## Cu2ZnI4 [I-42m], +1% uniaxial strain along [100]
evGW@r2SCAN results
calculated band gap E_g: 3.48 eV
measured: Cu2ZnI4 (I-42m): band gap = 3.1 eV (film, optical absorption)